DFT results

Within DFT-LDA, TaFeGa5 (space group P4/mmm) (-2.25% biaxial strain in the (001) plane, other dimensions held) is found to have an E(ε) − E(0) of 15.91 meV/atom and a direction-averaged in-plane stress σ_ip (positive for tension) of -8.177 GPa.
CoPd2IrGe8 (space group C2) was studied in DFT (r2SCAN), where its heat of formation equals -0.1 eV per atom.
trigonal W₂S₃Se (space group P3m1, #156) was studied in LDA (VWN), where its calculated E_g equals 0.9 eV.
hexagonal BiAlBa₆Sb (space group P6̄, #174) was studied in r2SCAN-L (remark: doubtful: it includes the strain energy of another functional's geometry), where its heat of formation equals -0.7 eV per atom.
Experiment gives unstrained InVO4 (Cmcm) a volume of 13.53 Å³/atom (diffraction). Within DFT (PBEsol), wolframite-type indium vanadate (space group P2/c, #13) ((001) biaxial strain, ε = +2.4%) is found to have a cell volume per atom of 11 Å^3/atom.
Within DFT (r2SCAN), orthorhombic BiCoLa₂Ca (space group Imma, #74) ((001) biaxial strain, ε = +0.5%) is found to have a density of states within about 0.2 eV of the Fermi energy of 0.617 states/eV per atom, an E(ε) − E(0) of 0.463 meV/atom and a direction-averaged in-plane stress σ_ip (positive for tension) of 0.498 GPa.
Within rev-vdW-DF2, monoclinic AsCl₅ (arsenic pentachloride) (space group C2/m, #12) (P = 1.5 GPa) is found to have a calculated smallest direct gap of 0.975 eV.
Ru3CoNiSi5 (space group P4mm) (at 8 GPa) was studied in DFT (PBEsol), where its a equals 2.867 Å, its cell parameter along the c axis equals 13.80 Å, its crystal density equals 8.217 g cm⁻³, its ⟨d_NN⟩ equals 2.433 Å and its average distance from the Si site to the atoms in its nearest-neighbour shell equals 2.591 Å.
tetragonal NiSr₂O₃F (space group P4/nmm, #129) was studied in PET-OMat-S (machine-learned potential), where its shear modulus (VRH average) equals 45.62 GPa, its Young's modulus (Voigt–Reuss–Hill average) equals 117.3 GPa, its C11 equals 162.6 GPa, its C12 equals 54.68 GPa, its C13 equals 60.32 GPa and its C33 equals 144.6 GPa.
trigonal TiIn₂F₆ (space group P3̄m1, #164) (uniaxial ε_[11̄00] = +2.4%, ε_⊥ = 0) was studied in hybrid DFT (HSE06), where its ⟨d_NN⟩ equals 2.046 Å, its shortest bond length from F to its first coordination sphere equals 1.875 Å and its distance from fluorine to the furthest atom in its first coordination sphere equals 1.878 Å.
Within SCAN+rVV10, monoclinic InSH (space group Pm, #6) (+2% [001] uniaxial strain) is found to have a hole conductivity effective mass (directional harmonic mean) of 2.512 m₀.
Within PET-OMat-S (machine-learned potential), orthorhombic HgPb₃Se₂Te₂ (space group Amm2, #38) is found to have a bulk elastic modulus of 29 GPa.
Within DFT-LDA, tetragonal Cu₅MnP (space group P4/mmm, #123) is found to have a heat of formation of 0.2 eV per atom.
Within DFT-LDA, orthorhombic Zr₂N₂Te (space group Immm, #71) is found to have a cell volume per atom of 19 Å^3/atom.
Within TM, orthorhombic Zn₂Mg₂S₃Te (space group Pmmm, #47) is found to have a heat of formation of -0.9 eV per atom.
Within DFT (PBEsol), orthorhombic AgNaSc₂Te₄ (space group Ima2, #46) is found to have a heat of formation of -0.9 eV per atom.